Computed values

At the DFT-PBE level, K3BiNb2O9 (P4mm) (+2.4% biaxial strain in the (001) plane) shows a cell volume per atom of 14.4 Å3/atom.
Experiment gives BiTe (P-3m1) a volume of 33.89 Å³/atom (diffraction). At the GFN1-xTB (tight binding) level, rhombohedral BiTe (R-3m) (remark: doubtful: it relaxed to a cell whose proportions differ from the given one's by over 8%) shows a cell volume per atom of 28.9 Å3/atom.